DFT results

[GW (G0W0 from HSE06)] LiNaTeO4 (I-4, tetragonal): computed band gap = 6.9 eV
[sX-LDA] BaSe3 (P-421m, tetragonal), uniaxial [100] strain of +1.2%: computed band gap = 1.5 eV; vs expt.: unstrained BaSe3 (P-421m): band gap = 1.6 eV (powder, optical absorption edge)
[LDA] InBi3S6 (R3m, rhombohedral), ε_biax = +1.5% in the (0001) plane: computed band gap = 0.4 eV
[HSE06] WNb (Fd-3m, cubic), uniaxial [001] strain of -3%: computed band gap = 0.0 eV
[LDA] Mo2NbTa (Fm-3m, cubic): computed band gap = 0.0 eV
[HSE06] La6Sb2Se3S (C2, monoclinic): computed band gap = 0.0 eV
[HSE06] In3AlSb4 (Amm2): computed band gap = 0.7 eV
[HSE06] In4P3As (P3m1, trigonal), under uniaxial strain of +2.4% in the [0001] direction, other dimensions fixed: computed band gap = 0.8 eV
[HSE06] TaScBa2O6 (Fm-3m, cubic), fixed Ba2FeTaO6 cell: computed band gap = 4.8 eV; vs expt.: unstrained TaScBa2O6 (Fm-3m): band gap = 4.66 eV (powder, diffuse reflectance)
[LDA] BaPdAlSi2 (I-4m2): computed band gap = 0.0 eV
[HISS] K3Sc3Se2STe3 (Cm), +1.6% uniaxial strain along [100], other dimensions held: computed band gap = 2.0 eV
[HSE06] ZrRb2ClI5 (I4mm, tetragonal): computed band gap = 2.6 eV
[HSE06] ZrBi2O5 (Cmc21, orthorhombic), fixed Bi2TiO5 cell: computed band gap = 3.7 eV
[DD-r2SCANH] ScGaN2 (Cm), -2% uniaxial strain along [010]: computed band gap = 3.6 eV
[r2SCAN+D3(BJ)-ATM] Cd4MgSe5 (R3m, rhombohedral): computed band gap = 1.3 eV
[DD-RSH-CAM] C2F6O3 (P-1, triclinic), at 3 gigapascals: computed band gap = 12.7 eV